{"compound": "InSb2Se4Br", "space_group": "C2/m, No. 12", "method": "AM05", "cell volume per atom [Å^3/atom]": 27.9, "experiment": "volume = 27.35 Å³/atom (293 K, diffraction)"}
{"compound": "rhombohedral Bi2Te3", "method": "vdW-DF3-opt2", "effective isotropic shear modulus μ [GPa]": 19.1, "E (polycrystalline average) [GPa]": 47.3, "isotropic Poisson ratio ν": 0.239, "elastic modulus C11 [GPa]": 66.6, "elastic modulus C12 [GPa]": 17.0, "elastic modulus C13 [GPa]": 20.2, "experiment": "shear modulus = 18 GPa (polycrystal, 300 K, resonant ultrasound), Young's modulus = 32 GPa, C11 = 68.47 GPa (single crystal, 300 K, sound velocity), C12 = 21.8 GPa (280 K, ultrasound), C13 = 27 GPa (280 K, ultrasound)"}
{"compound": "chalcopyrite InCuTe2", "method": "rev-vdW-DF2", "formation energy [eV per atom]": -0.22, "experiment": "formation enthalpy = -107.1 kJ/mol"}
{"compound": "PbFeO4B", "space_group": "Pnma, No. 62", "method": "BLYP", "effective isotropic shear modulus μ [GPa]": 22.9, "E (polycrystalline average) [GPa]": 57.8, "isotropic Poisson ratio ν": 0.264, "elastic modulus C11 [GPa]": 30.8, "elastic modulus C12 [GPa]": 27.0, "elastic modulus C13 [GPa]": 41.8}